Calculated properties

Formula; Space group; observed; Method; Compression modulus [GPa]
FeNi4Zn3; P4/mmm, tetragonal; -; DFT-r2SCAN; 165
FeSn2; I4/mcm; -; DFT-r2SCAN; 81
Y5ZrN6; C2/m, monoclinic; -; DFT-r2SCAN; 185
MoCoP2; P6_3/mmc, hexagonal; -; DFT-r2SCAN; 220
Ca2NI; P63/mmc; -; r2SCAN+rVV10; 58
pyrochlore yttrium hafnate; -; -; DFT-r2SCAN; 182
MgSc2O4; Pnma, orthorhombic; -; DFT-r2SCAN; 161
La3BiO6; R-3, rhombohedral; -; DFT-r2SCAN; 120
Sc2Fe3Si; P6_3/mmc, hexagonal; -; DFT-r2SCAN; 126
CsIr2Sb2; I4/mmm; -; r2SCAN+rVV10; 50
Ca2MgNi16; R3m, rhombohedral; -; DFT-r2SCAN; 146
Co3C; Pnma; bulk modulus 237 GPa (synchrotron XRD in a diamond anvil cell); DFT-r2SCAN; 250
Ni2PdSi; Cmcm, orthorhombic; -; DFT-r2SCAN; 201
HfZr2N; C222_1, orthorhombic; -; DFT-r2SCAN; 149
Ta3AlC2; P6_3/mmc, hexagonal; -; DFT-r2SCAN; 238
Ti3N; R-3c, rhombohedral; -; DFT-r2SCAN; 167
FeB-type zirconium monogermanide; -; -; DFT-r2SCAN; 132
ilmenite-type LiNbO3; R-3; LiNbO3 (trigonal, R3c): bulk modulus 117.38 GPa (single crystal, 298 K, Hill average of single-crystal constants, adiabatic, ultrasonic pulse); DFT-r2SCAN; 91
AuTl2; I4/mcm, tetragonal; -; DFT-r2SCAN; 46
CuGa3P2Te2; P-4m2, tetragonal; -; DFT-r2SCAN; 69
Hf2ZnN; Cmcm, orthorhombic; -; DFT-r2SCAN; 164
Cd2Ge2AsP3; C2, monoclinic; -; DFT-r2SCAN; 70
ZrPdGe; Pnma; -; DFT-r2SCAN; 161
NbGe; P213; -; DFT-r2SCAN; 170